Simulation summary

| Formula | Symmetry | Case | lab value | Functional | Volume [Å3/atom] |
|---|---|---|---|---|---|
| Zn4CdMgTe6 | P3m1 | - | - | SevenNet-l3i5 (machine-learned potential) | 31.5 |
| chalcopyrite magnesium germanium diarsenide | - | - | - | SevenNet-l3i5+D3(BJ) (machine-learned potential) | 24.7 |
| ZnMgSSe | Pm | (001) biaxial strain, ε = -0.8% | - | PET-MAD-S 1.6+D3(BJ) (machine-learned potential) | 22.1 |
| In4Ga3P3As4 | R3m | at 4.5 GPa | - | DFT (r2SCAN) | 23.4 |
| Sn2PbSrK2O7 | P3 | - | - | DFT-PBEsol | 20.3 |
| elemental selenium (Se) | C2/c | (001) biaxial strain, ε = +1% | unstrained Se (P21/c): volume = 29.25 Å³/atom (150 K, diffraction) | PET-OMat-S+D3(BJ) (machine-learned potential) | 28.5 |
| Tl4Fe5Mn | P4/mmm | - | - | DFT-PBEsol | 15.6 |
| PtNi2 | P-3m1 | - | - | rMS-RPBEl | 12.4 |